Relaxed structures from a DFT study of Er on Ta's site in Ta3N5 (Cmcm)

They can include metastable forms and reference structures, such as a clean host or a free molecule. Learned potentials proposed many of the starting structures, and made any amorphous part.

A periodic cell (ErN50Ta29, charge +2), relaxed in r2SCAN with forces of up to 1.00 eV/Å left:
80
Lattice="0 -10.2616 0 0 0 10.2984 -9.6807 -5.1308 0" pbc="T T T"
N -9.679 -12.231 0.631
Ta -7.706 -11.64 0.641
Ta -3.88 -11.611 0.586
Ta -5.784 -6.481 0.585
Ta -1.955 -6.504 0.643
N -5.792 -12.24 0.707
N -3.877 -7.114 0.699
N -9.674 -15.09 0.813
N -7.704 -7.119 0.768
Ta -9.671 -6.716 0.776
N -1.965 -1.986 0.77
N -7.693 -9.788 1.217
N -3.859 -9.772 1.203
N -1.972 -4.656 1.216
N -5.822 -4.642 1.2
N -7.679 -12.6 2.555
Er -0.003 -8.494 2.555
Ta -7.603 -8.281 2.553
Ta -3.85 -8.246 2.556
N -9.674 -7.615 2.555
N -5.762 -7.556 2.554
N -2.003 -7.46 2.556
Ta -5.837 -3.119 2.555
Ta -2.079 -3.145 2.553
N -3.912 -2.436 2.554
N -7.692 -9.788 3.893
N -3.857 -9.774 3.908
N -1.962 -4.655 3.896
N -5.817 -4.643 3.911
N -9.674 -15.092 4.301
N -7.705 -7.122 4.34
Ta -9.674 -6.717 4.339
N -1.967 -1.986 4.338
N -5.793 -12.24 4.401
N -3.879 -7.114 4.407
N -9.68 -12.232 4.479
Ta -7.71 -11.639 4.471
Ta -3.881 -11.613 4.527
Ta -5.788 -6.481 4.528
Ta -1.956 -6.504 4.466
Ta -7.693 -8.904 5.732
Ta 0 -8.635 5.74
Ta -1.982 -3.772 5.731
Ta -3.875 -8.886 5.751
N -9.674 -8.195 5.826
Ta -5.805 -3.757 5.76
N -7.711 -13.413 5.933
N -5.807 -8.296 5.902
N -1.96 -8.29 5.939
N -3.865 -3.167 5.898
N -7.719 -10.724 6.342
N -1.968 -5.591 6.343
N -3.854 -10.747 6.357
N -5.824 -5.616 6.36
N -9.672 -5.362 7.078
N -5.774 -12.935 7.705
N -9.674 -12.8 7.705
Ta -3.865 -12.28 7.705
Ta -7.694 -12.221 7.707
N -7.746 -7.899 7.704
N -3.895 -7.807 7.705
Ta -9.669 -7.366 7.707
Ta -5.788 -7.154 7.704
Ta -1.962 -7.089 7.705
N -1.924 -2.746 7.705
N -9.659 -5.365 8.342
N -3.851 -10.747 9.05
N -5.817 -5.617 9.047
N -7.711 -10.723 9.065
N -1.959 -5.592 9.066
N -7.711 -13.416 9.476
N -5.808 -8.294 9.51
N -1.96 -8.293 9.468
N -3.865 -3.169 9.513
N -9.674 -8.194 9.585
Ta -5.806 -3.76 9.646
Ta -7.693 -8.903 9.675
Ta -3.877 -8.886 9.654
Ta -0.002 -8.634 9.672
Ta -1.985 -3.772 9.678

A periodic cell (ErN50Ta29, charge +1, atomic moments summing to 0.7 μB), relaxed in r2SCAN with forces of up to 0.22 eV/Å left:
80
Lattice="0 -10.2616 0 0 0 10.2984 -9.6807 -5.1308 0" pbc="T T T"
Ta -3.867 -11.624 0.607
N -0.009 -7.022 0.603
Ta -5.812 -6.49 0.598
Ta -1.987 -6.481 0.646
N -5.777 -12.23 0.725
Ta -7.698 -11.618 0.652
N -0.018 -9.999 0.684
N -3.912 -7.108 0.724
Ta -9.676 -6.871 0.742
N -7.715 -7.137 0.804
N -1.969 -2.007 0.8
N -7.726 -9.774 1.215
N -3.853 -9.77 1.212
N -5.851 -4.639 1.207
N -1.976 -4.642 1.217
N -7.671 -12.59 2.535
Er -0.012 -8.389 2.494
N -2.033 -7.445 2.542
Ta -7.682 -8.287 2.62
Ta -3.885 -8.236 2.568
N -5.802 -7.554 2.59
Ta -2.022 -3.151 2.615
Ta -5.825 -3.105 2.56
N -0.004 -2.506 2.64
N -3.892 -2.43 2.583
N -7.718 -9.809 3.916
N -3.859 -9.791 3.904
N -5.822 -4.659 3.905
N -1.954 -4.675 3.917
N -9.674 -15.037 4.061
N -5.811 -12.26 4.402
N -7.743 -7.136 4.41
N -3.886 -7.131 4.414
N -0.007 -7.128 4.447
N -1.951 -1.997 4.403
Ta -7.772 -11.685 4.488
Ta -3.896 -11.635 4.526
Ta -1.917 -6.552 4.471
Ta -5.795 -6.502 4.521
Ta -0.003 -1.456 4.571
Ta -3.869 -8.902 5.744
Ta -5.822 -3.776 5.742
Ta -2.015 -3.796 5.747
Ta -7.679 -8.926 5.751
Ta -0.005 -8.924 5.762
N -7.747 -13.447 5.92
N -5.802 -8.311 5.904
N -1.936 -8.32 5.921
N -3.888 -3.176 5.903
N -0.006 -3.225 5.941
N -7.693 -10.755 6.341
N -2.029 -5.621 6.342
N -3.883 -10.752 6.359
N -5.821 -5.623 6.36
N -0.006 -0.507 6.568
Ta -9.679 -7.287 7.586
N -5.776 -12.958 7.698
Ta -3.859 -12.262 7.71
Ta -7.648 -12.232 7.673
N -7.736 -7.857 7.71
N -3.911 -7.827 7.691
N -0.003 -7.662 7.665
Ta -5.814 -7.136 7.705
Ta -2.029 -7.097 7.666
N -1.953 -2.716 7.716
N -7.651 -10.724 9.044
N -2.029 -5.59 9.046
N -3.853 -10.742 9.064
N -5.817 -5.611 9.06
N -7.705 -13.387 9.489
Ta -0.013 -8.467 9.496
N -5.815 -8.282 9.52
N -1.99 -8.259 9.479
N -3.877 -3.155 9.526
N -0.002 -3.12 9.535
Ta -7.704 -8.914 9.648
N -0.002 -0.205 9.648
Ta -3.893 -8.885 9.671
Ta -5.807 -3.754 9.662
Ta -1.995 -3.778 9.652

A periodic cell (ErN50Ta29), relaxed in r2SCAN with forces of up to 0.20 eV/Å left:
80
Lattice="0 -10.2616 0 0 0 10.2984 -9.6807 -5.1308 0" pbc="T T T"
N -9.678 -12.24 0.615
Ta -7.752 -11.655 0.618
Ta -3.883 -11.614 0.588
Ta -5.781 -6.483 0.586
Ta -1.912 -6.52 0.62
N -5.794 -12.239 0.71
N -3.876 -7.107 0.704
N -7.705 -7.114 0.774
Ta -9.672 -6.705 0.76
N -1.965 -1.976 0.773
N -9.67 -15.085 0.879
N -7.715 -9.788 1.209
N -3.852 -9.771 1.205
N -1.95 -4.654 1.208
N -5.83 -4.641 1.204
N -7.674 -12.579 2.555
Er -0.003 -8.433 2.555
Ta -7.614 -8.297 2.554
Ta -3.848 -8.229 2.555
N -9.677 -7.614 2.559
N -5.767 -7.564 2.554
N -2.008 -7.438 2.554
Ta -2.067 -3.167 2.554
Ta -5.839 -3.1 2.555
N -3.906 -2.442 2.554
N -7.712 -9.787 3.907
N -3.847 -9.771 3.905
N -1.949 -4.653 3.908
N -5.825 -4.642 3.909
N -9.668 -15.083 4.226
N -7.707 -7.115 4.334
N -1.966 -1.977 4.338
N -5.794 -12.238 4.397
N -3.879 -7.11 4.403
Ta -9.675 -6.702 4.361
N -9.679 -12.237 4.493
Ta -7.754 -11.657 4.494
Ta -3.885 -11.612 4.528
Ta -5.785 -6.483 4.528
Ta -1.914 -6.52 4.487
Ta -7.703 -8.899 5.743
Ta -1.97 -3.764 5.748
Ta -3.86 -8.88 5.752
Ta -0.002 -8.831 5.813
N -9.673 -8.184 5.838
Ta -5.816 -3.749 5.757
N -7.717 -13.391 5.918
N -5.804 -8.296 5.899
N -1.951 -8.267 5.924
N -3.865 -3.162 5.896
N -7.725 -10.715 6.358
N -3.858 -10.743 6.358
N -5.818 -5.612 6.359
N -1.959 -5.583 6.356
N -9.67 -5.373 6.968
N -5.775 -12.949 7.707
N -9.673 -12.799 7.703
Ta -3.853 -12.281 7.707
Ta -7.713 -12.232 7.705
N -7.739 -7.891 7.707
N -3.891 -7.814 7.705
Ta -9.664 -7.242 7.706
Ta -5.8 -7.153 7.705
Ta -1.944 -7.097 7.705
N -1.928 -2.758 7.706
N -9.677 -5.372 8.426
N -5.812 -5.614 9.049
N -7.722 -10.714 9.052
N -3.853 -10.743 9.052
N -1.953 -5.582 9.051
N -7.719 -13.395 9.492
N -5.806 -8.296 9.514
N -1.952 -8.267 9.486
N -3.866 -3.166 9.518
Ta -0.004 -8.832 9.59
N -9.675 -8.178 9.575
Ta -5.819 -3.752 9.65
Ta -7.706 -8.895 9.663
Ta -3.863 -8.878 9.655
Ta -1.974 -3.764 9.662

A periodic cell (ErN50Ta29, charge +1, atomic moments summing to 0.7 μB), relaxed in r2SCAN with forces of up to 0.80 eV/Å left:
80
Lattice="0 -10.2616 0 0 0 10.2984 -9.6807 -5.1308 0" pbc="T T T"
N -9.678 -12.241 0.618
Ta -7.731 -11.65 0.628
Ta -3.882 -11.613 0.587
Ta -5.783 -6.482 0.587
Ta -1.932 -6.516 0.63
N -5.793 -12.239 0.709
N -3.876 -7.111 0.703
N -7.705 -7.116 0.773
Ta -9.67 -6.711 0.768
N -1.964 -1.98 0.773
N -9.672 -15.089 0.852
N -7.703 -9.79 1.211
N -3.854 -9.771 1.204
N -1.964 -4.657 1.21
N -5.829 -4.641 1.202
N -7.677 -12.587 2.555
Er -0.003 -8.456 2.557
Ta -7.604 -8.294 2.553
Ta -3.849 -8.235 2.556
N -9.676 -7.626 2.555
N -5.764 -7.558 2.555
N -2.006 -7.446 2.555
Ta -2.076 -3.161 2.553
Ta -5.838 -3.106 2.554
N -3.91 -2.439 2.554
N -7.697 -9.789 3.901
N -3.851 -9.771 3.906
N -1.957 -4.655 3.903
N -5.824 -4.641 3.91
N -9.673 -15.09 4.262
N -7.706 -7.118 4.334
Ta -9.673 -6.711 4.346
N -1.966 -1.98 4.335
N -5.794 -12.239 4.398
N -3.879 -7.111 4.404
N -9.679 -12.24 4.493
Ta -7.734 -11.649 4.486
Ta -3.883 -11.612 4.526
Ta -5.786 -6.481 4.526
Ta -1.932 -6.514 4.479
Ta -7.701 -8.9 5.739
Ta -1.973 -3.767 5.74
Ta -3.869 -8.884 5.751
Ta -0.002 -8.733 5.776
N -9.673 -8.185 5.829
Ta -5.808 -3.754 5.757
N -7.715 -13.401 5.924
N -5.806 -8.294 5.9
N -1.956 -8.275 5.93
N -3.864 -3.164 5.896
N -7.729 -10.719 6.351
N -3.857 -10.745 6.358
N -5.818 -5.614 6.36
N -1.958 -5.586 6.351
N -9.674 -5.365 7.022
N -5.774 -12.943 7.705
N -9.674 -12.805 7.705
Ta -3.857 -12.28 7.706
Ta -7.702 -12.227 7.707
N -7.744 -7.899 7.705
N -3.893 -7.811 7.705
Ta -9.668 -7.296 7.705
Ta -5.796 -7.153 7.705
Ta -1.955 -7.093 7.706
N -1.925 -2.753 7.705
N -9.67 -5.369 8.39
N -5.811 -5.615 9.048
N -7.721 -10.719 9.058
N -3.854 -10.745 9.051
N -1.951 -5.585 9.057
N -7.716 -13.404 9.486
N -5.807 -8.295 9.512
N -1.956 -8.277 9.479
N -3.864 -3.167 9.515
Ta -0.003 -8.734 9.635
N -9.674 -8.183 9.58
Ta -5.809 -3.756 9.649
Ta -7.702 -8.898 9.667
Ta -3.872 -8.883 9.655
Ta -1.977 -3.767 9.668

A periodic cell (ErN100Ta59, charge -2), relaxed in r2SCAN with forces of up to 0.16 eV/Å left:
160
Lattice="5.8084 -5.1308 10.2984 5.8084 -5.1308 -10.2984 13.553 5.1308 0" pbc="T T T"
Ta 15.495 -1.355 -9.675
N 13.562 -1.964 -9.54
N 5.81 -4.713 -9.203
Ta 9.685 -3.065 -7.724
Ta 13.557 -3.098 -7.723
N 11.627 -2.398 -7.723
N 15.491 -2.419 -7.723
N 9.653 -4.632 -6.383
N 13.548 -4.639 -6.38
N 15.518 0.494 -6.381
N 5.813 -4.712 -6.245
N 9.703 -1.978 -5.869
N 13.561 -1.964 -5.906
N 17.422 -1.985 -5.903
N 21.297 -1.983 -5.903
Ta 9.674 -6.483 -5.773
Ta 7.731 -1.368 -5.774
Ta 11.617 -1.368 -5.757
Ta 15.495 -1.355 -5.77
Ta 19.36 -1.391 -5.719
Ta 5.809 -3.793 -4.512
Ta 9.68 -3.752 -4.534
Ta 13.556 -3.758 -4.534
Ta 17.418 -3.767 -4.53
Ta 15.492 1.378 -4.535
N 3.872 -3.161 -4.371
N 7.747 -3.16 -4.369
N 11.625 -3.163 -4.377
N 15.488 -3.161 -4.386
N 19.36 -3.193 -4.366
N 13.544 1.959 -4.397
N 9.687 -5.61 -3.936
N 13.554 -5.608 -3.933
N 7.785 -0.469 -3.898
N 11.624 -0.481 -3.917
N 15.485 -0.482 -3.926
N 19.357 -0.51 -3.852
N 11.617 -7.805 -2.599
Ta 9.683 -7.141 -2.574
Ta 13.557 -7.142 -2.573
N 9.684 -2.694 -2.571
N 13.558 -2.694 -2.574
N 17.418 -2.713 -2.571
N 21.299 -2.71 -2.574
Ta 3.875 -2.011 -2.574
Ta 7.749 -2.011 -2.574
Ta 11.62 -2.023 -2.569
Ta 15.493 -2.018 -2.575
Ta 19.362 -2.037 -2.562
N 11.609 2.418 -2.576
N 15.49 2.421 -2.574
Ta 13.554 3.094 -2.584
N 5.808 -2.674 -2.55
N 9.636 -5.6 -1.25
N 13.594 -5.6 -1.25
N 17.433 -5.611 -1.231
N 21.295 -5.613 -1.221
N 3.88 -0.48 -1.213
N 7.747 -0.477 -1.214
N 11.61 -0.488 -1.223
N 15.502 -0.485 -1.225
N 19.352 -0.481 -1.209
N 9.68 -8.29 -0.776
N 13.555 -8.292 -0.779
N 3.873 -3.16 -0.755
N 7.745 -3.153 -0.752
N 11.617 -3.166 -0.758
N 15.486 -3.157 -0.759
N 13.551 1.937 -0.781
N 9.679 1.97 -0.761
N 19.352 -3.172 -0.75
Ta 11.616 -8.922 -0.638
Ta 5.808 -3.757 -0.615
Ta 9.674 -3.771 -0.623
Ta 13.556 -3.771 -0.622
Ta 17.421 -3.762 -0.616
Ta 21.3 -3.752 -0.614
Ta 7.746 1.373 -0.614
Ta 11.609 1.364 -0.619
Ta 15.498 1.367 -0.621
N 11.616 -7.024 0.624
Ta 9.691 -6.496 0.629
Ta 13.539 -6.498 0.627
Ta 17.426 -6.498 0.61
Ta 3.866 -1.352 0.626
Ta 7.743 -1.363 0.623
Ta 11.614 -1.374 0.62
Ta 15.487 -1.37 0.619
Ta 19.359 -1.363 0.621
Ta 13.552 3.738 0.573
N 15.512 -7.109 0.721
N 21.274 -1.979 0.723
N 5.802 -1.956 0.765
N 9.677 -1.957 0.764
N 13.552 -1.959 0.764
N 17.419 -1.974 0.763
N 11.614 3.145 0.755
N 15.489 3.148 0.755
N 5.807 -4.64 1.232
N 9.679 -4.634 1.221
N 13.55 -4.635 1.22
N 17.419 -4.649 1.229
N 21.327 -4.637 1.234
N 3.843 0.5 1.235
N 7.738 0.492 1.233
N 11.608 0.478 1.227
N 15.492 0.479 1.226
Er 11.615 -8.248 2.574
N 9.564 -7.376 2.574
N 13.668 -7.376 2.576
Ta 5.798 -3.103 2.575
Ta 9.673 -3.112 2.575
Ta 13.547 -3.114 2.575
Ta 17.417 -3.11 2.576
Ta 21.291 -3.069 2.575
N 3.868 -2.423 2.575
N 7.742 -2.426 2.576
N 11.613 -2.432 2.576
N 15.484 -2.433 2.576
N 19.351 -2.411 2.576
Ta 11.621 2.016 2.575
Ta 15.476 2.018 2.575
N 13.55 2.671 2.576
N 5.808 -4.64 3.918
N 9.68 -4.634 3.931
N 13.551 -4.636 3.931
N 17.42 -4.649 3.923
N 11.609 0.477 3.924
N 15.493 0.479 3.924
N 5.802 -1.956 4.386
N 9.677 -1.957 4.386
N 13.551 -1.959 4.387
N 17.419 -1.974 4.388
N 21.274 -1.98 4.427
N 11.616 -7.026 4.526
Ta 9.69 -6.497 4.523
Ta 7.742 -1.362 4.529
Ta 11.613 -1.374 4.532
Ta 15.486 -1.37 4.533
Ta 19.358 -1.363 4.531
Ta 5.809 -3.758 5.765
Ta 9.675 -3.77 5.774
Ta 13.557 -3.771 5.772
Ta 17.422 -3.762 5.766
Ta 15.499 1.367 5.771
N 3.874 -3.161 5.906
N 7.745 -3.153 5.903
N 11.618 -3.166 5.91
N 15.487 -3.157 5.91
N 9.636 -5.6 6.4
N 11.61 -0.487 6.374
N 15.501 -0.485 6.376
N 19.352 -0.481 6.36
N 9.684 -2.694 7.721
N 13.558 -2.694 7.725
Ta 11.621 -2.022 7.72
Ta 15.492 -2.018 7.727
N 19.359 -0.509 9.003
N 11.625 -3.163 9.528
Ta 9.679 -3.752 9.684

A periodic cell (ErN100Ta59), relaxed in r2SCAN:
160
Lattice="5.8084 -5.1308 10.2984 5.8084 -5.1308 -10.2984 13.553 5.1308 0" pbc="T T T"
Ta 15.489 -1.355 -9.694
N 13.559 -1.959 -9.543
N 5.818 -4.751 -9.186
Ta 9.693 -3.077 -7.718
Ta 13.537 -3.113 -7.732
N 11.625 -2.395 -7.726
N 15.472 -2.449 -7.744
Er 5.835 -3.24 -7.641
N 9.672 -4.64 -6.381
N 13.546 -4.649 -6.385
N 15.536 0.485 -6.375
N 5.819 -4.83 -5.972
N 17.397 -1.998 -5.952
N 21.348 -1.994 -5.961
Ta 19.369 -1.591 -5.993
N 9.713 -1.988 -5.859
N 13.563 -1.972 -5.911
Ta 9.702 -6.484 -5.782
Ta 7.751 -1.374 -5.763
Ta 11.623 -1.373 -5.755
Ta 15.485 -1.363 -5.773
N 5.82 -1.958 -5.708
Ta 17.409 -3.757 -4.553
Ta 9.69 -3.756 -4.522
Ta 13.554 -3.772 -4.542
N 19.374 -3.012 -4.451
Ta 15.501 1.372 -4.518
Ta 5.821 -3.712 -4.399
N 11.638 -3.169 -4.382
N 15.502 -3.179 -4.401
N 13.548 1.958 -4.401
N 3.86 -3.142 -4.34
N 7.779 -3.142 -4.339
N 9.7 -5.633 -3.946
N 13.554 -5.618 -3.941
N 7.836 -0.452 -3.899
N 11.638 -0.483 -3.919
N 15.495 -0.501 -3.932
N 19.374 -0.213 -3.134
N 11.619 -7.826 -2.612
Ta 9.701 -7.16 -2.574
Ta 13.562 -7.145 -2.572
N 17.436 -2.771 -2.581
N 21.309 -2.773 -2.583
N 9.719 -2.708 -2.57
N 13.578 -2.71 -2.581
Ta 19.374 -2.111 -2.554
Ta 3.863 -1.979 -2.565
Ta 7.793 -1.977 -2.565
Ta 11.637 -2.029 -2.574
Ta 15.498 -2.041 -2.585
N 11.605 2.421 -2.582
N 15.479 2.411 -2.573
Ta 13.55 3.088 -2.576
N 5.823 -2.532 -2.526
N 19.376 -0.265 -1.676
N 9.655 -5.626 -1.242
N 13.58 -5.619 -1.241
N 17.462 -5.598 -1.233
N 21.265 -5.598 -1.227
N 3.867 -0.461 -1.207
N 7.797 -0.46 -1.209
N 11.625 -0.498 -1.234
N 15.514 -0.504 -1.243
N 9.694 -8.308 -0.774
N 13.558 -8.297 -0.779
N 11.632 -3.174 -0.762
N 15.497 -3.174 -0.763
N 3.869 -3.143 -0.771
N 7.777 -3.132 -0.762
N 13.552 1.926 -0.793
N 9.681 1.979 -0.772
N 19.366 -3.049 -0.695
Ta 15.513 1.356 -0.654
Ta 11.634 -8.928 -0.611
Ta 9.688 -3.786 -0.632
Ta 13.557 -3.794 -0.622
Ta 17.413 -3.759 -0.612
Ta 5.824 -3.679 -0.622
Ta 21.335 -3.746 -0.605
Ta 7.75 1.385 -0.612
Ta 11.605 1.354 -0.645
Ta 13.557 3.71 0.541
Ta 9.733 -6.515 0.647
Ta 17.429 -6.5 0.608
Ta 7.773 -1.364 0.615
Ta 11.622 -1.393 0.603
Ta 15.481 -1.387 0.597
Ta 3.877 -1.348 0.609
N 11.631 -7.091 0.684
N 15.512 -7.111 0.725
Ta 13.535 -6.521 0.653
N 5.823 -1.976 0.737
N 21.318 -1.979 0.742
N 11.611 3.136 0.744
N 15.503 3.138 0.75
N 9.694 -1.97 0.767
N 13.558 -1.969 0.763
N 17.409 -1.971 0.767
Ta 19.375 -1.494 0.793
N 5.827 -4.694 1.087
N 9.716 -4.648 1.216
N 13.547 -4.648 1.219
N 17.417 -4.649 1.227
N 21.35 -4.646 1.234
N 3.865 0.494 1.237
N 7.729 0.491 1.229
N 11.581 0.463 1.204
N 15.514 0.462 1.201
N 3.91 -2.476 2.539
N 19.364 -2.406 2.545
Ta 11.545 1.976 2.526
Ta 15.573 1.972 2.524
N 13.558 2.638 2.53
N 9.616 -7.436 2.605
N 13.662 -7.409 2.599
Ta 5.838 -3.155 2.564
Ta 9.693 -3.131 2.571
Ta 13.536 -3.132 2.575
Ta 17.365 -3.132 2.586
Ta 21.359 -3.097 2.597
N 7.754 -2.455 2.558
N 15.481 -2.458 2.576
N 11.622 -2.434 2.575
N 5.831 -4.667 3.884
N 17.404 -4.651 3.923
N 9.712 -4.646 3.933
N 13.534 -4.642 3.934
N 11.608 0.472 3.909
N 15.515 0.469 3.909
N 5.819 -1.989 4.343
N 9.686 -1.957 4.375
N 13.56 -1.955 4.377
N 17.43 -1.975 4.375
N 21.281 -1.989 4.42
Ta 9.7 -6.505 4.542
Ta 7.76 -1.37 4.521
Ta 11.625 -1.374 4.525
Ta 15.486 -1.372 4.536
Ta 19.365 -1.376 4.571
Ta 5.828 -3.754 5.747
Ta 15.535 1.38 5.746
Ta 9.685 -3.76 5.769
Ta 13.565 -3.762 5.771
Ta 17.427 -3.766 5.772
N 3.884 -3.176 5.887
N 7.75 -3.153 5.891
N 11.624 -3.154 5.909
N 15.495 -3.143 5.907
N 9.609 -5.584 6.398
N 11.657 -0.467 6.366
N 15.473 -0.464 6.369
N 19.359 -0.478 6.353
N 9.688 -2.681 7.719
N 13.559 -2.682 7.72
Ta 11.628 -2.009 7.715
Ta 15.482 -2.006 7.72
N 19.367 -0.511 8.999
N 11.629 -3.152 9.521
Ta 9.686 -3.736 9.69

A periodic cell (ErN100Ta59, charge +2), relaxed in r2SCAN with forces of up to 0.50 eV/Å left:
160
Lattice="5.8084 -5.1308 10.2984 5.8084 -5.1308 -10.2984 13.553 5.1308 0" pbc="T T T"
Ta 15.487 -1.361 -9.691
N 13.559 -1.967 -9.541
N 5.81 -4.755 -9.18
Er 5.842 -3.243 -7.655
Ta 9.698 -3.07 -7.709
Ta 13.542 -3.103 -7.719
N 11.629 -2.387 -7.721
N 15.476 -2.438 -7.74
N 9.696 -4.635 -6.375
N 13.546 -4.648 -6.383
N 15.534 0.489 -6.362
N 17.406 -1.99 -5.953
N 21.351 -1.985 -5.966
Ta 19.374 -1.579 -6.005
N 5.826 -4.815 -5.923
N 13.571 -1.971 -5.905
Ta 9.704 -6.48 -5.781
N 9.724 -1.983 -5.849
Ta 15.494 -1.363 -5.768
Ta 7.8 -1.343 -5.781
N 5.824 -1.916 -5.723
Ta 11.639 -1.367 -5.747
Ta 17.41 -3.765 -4.575
Ta 9.719 -3.762 -4.515
Ta 13.564 -3.773 -4.54
Ta 5.826 -3.502 -4.498
N 19.378 -3.019 -4.462
Ta 15.482 1.365 -4.503
N 11.651 -3.166 -4.377
N 15.51 -3.175 -4.397
N 13.542 1.964 -4.396
N 3.848 -3.16 -4.322
N 7.8 -3.158 -4.324
N 9.703 -5.635 -3.942
N 13.564 -5.619 -3.941
N 7.843 -0.452 -3.904
N 11.642 -0.479 -3.914
N 15.496 -0.502 -3.923
N 19.373 -0.195 -3.094
N 11.624 -7.827 -2.61
Ta 9.713 -7.166 -2.573
Ta 13.566 -7.141 -2.571
N 17.448 -2.756 -2.58
N 21.304 -2.751 -2.583
N 9.733 -2.701 -2.565
N 13.585 -2.71 -2.577
Ta 19.377 -2.209 -2.55
Ta 3.843 -1.971 -2.566
Ta 7.818 -1.968 -2.567
Ta 11.649 -2.022 -2.569
Ta 15.492 -2.048 -2.58
N 11.6 2.43 -2.578
N 15.469 2.422 -2.568
Ta 13.541 3.103 -2.562
N 5.827 -2.527 -2.529
N 19.38 -0.214 -1.835
N 9.667 -5.629 -1.24
N 13.588 -5.619 -1.238
N 17.471 -5.592 -1.23
N 21.256 -5.587 -1.222
N 3.853 -0.468 -1.194
N 7.814 -0.463 -1.197
N 11.63 -0.493 -1.23
N 15.513 -0.507 -1.24
N 9.693 -8.306 -0.775
N 13.561 -8.295 -0.781
N 3.862 -3.181 -0.789
N 7.791 -3.165 -0.774
N 11.645 -3.17 -0.759
N 15.506 -3.173 -0.758
N 13.545 1.926 -0.79
N 9.679 1.993 -0.77
N 19.369 -3.031 -0.67
Ta 15.493 1.349 -0.655
Ta 11.637 -8.92 -0.605
Ta 9.714 -3.791 -0.632
Ta 13.565 -3.796 -0.618
Ta 17.411 -3.765 -0.586
Ta 21.344 -3.748 -0.578
Ta 7.752 1.394 -0.618
Ta 11.599 1.358 -0.644
Ta 5.828 -3.477 -0.53
Ta 13.547 3.709 0.544
Ta 9.737 -6.51 0.649
Ta 17.431 -6.506 0.613
Ta 11.638 -1.383 0.605
Ta 15.488 -1.383 0.605
Ta 3.836 -1.316 0.629
Ta 7.816 -1.332 0.634
N 11.635 -7.106 0.68
N 15.513 -7.121 0.726
Ta 13.541 -6.519 0.651
N 5.823 -1.933 0.73
N 11.606 3.138 0.745
N 15.5 3.141 0.745
N 9.704 -1.967 0.76
N 13.565 -1.968 0.764
N 17.418 -1.961 0.78
N 21.319 -1.963 0.754
Ta 19.378 -1.504 0.866
N 5.829 -4.687 1.041
N 17.406 -4.651 1.233
N 9.74 -4.646 1.218
N 13.546 -4.649 1.222
N 21.362 -4.644 1.24
N 3.841 0.502 1.248
N 7.756 0.499 1.237
N 11.584 0.468 1.206
N 15.502 0.466 1.201
N 3.917 -2.478 2.532
N 7.751 -2.455 2.549
Ta 11.548 1.981 2.523
Ta 15.575 1.97 2.524
N 13.562 2.643 2.522
N 9.622 -7.436 2.612
N 13.666 -7.401 2.605
Ta 5.84 -3.171 2.603
Ta 9.694 -3.125 2.566
Ta 13.538 -3.124 2.567
Ta 17.354 -3.139 2.604
Ta 21.373 -3.108 2.612
N 15.48 -2.451 2.58
N 11.623 -2.43 2.574
N 19.368 -2.432 2.586
N 5.832 -4.675 3.882
N 9.685 -4.64 3.927
N 13.565 -4.635 3.931
N 17.404 -4.649 3.933
N 11.598 0.471 3.907
N 15.528 0.471 3.908
N 5.822 -1.994 4.348
N 9.685 -1.967 4.377
N 13.557 -1.961 4.378
N 17.425 -1.973 4.382
N 21.279 -1.983 4.431
Ta 9.657 -6.474 4.526
Ta 7.762 -1.368 4.523
Ta 11.625 -1.38 4.523
Ta 15.483 -1.375 4.54
Ta 19.354 -1.383 4.593
Ta 15.542 1.376 5.726
Ta 13.565 -3.752 5.78
Ta 17.419 -3.763 5.784
Ta 5.831 -3.749 5.76
Ta 9.684 -3.749 5.778
N 3.886 -3.173 5.892
N 7.751 -3.152 5.896
N 11.624 -3.151 5.908
N 15.491 -3.131 5.912
N 9.607 -5.585 6.391
N 11.663 -0.465 6.366
N 15.466 -0.455 6.37
N 19.355 -0.472 6.36
N 9.692 -2.687 7.721
N 13.559 -2.687 7.723
Ta 11.631 -2 7.716
Ta 15.483 -1.993 7.724
N 19.368 -0.506 9.003
N 11.63 -3.148 9.524
Ta 9.685 -3.726 9.682
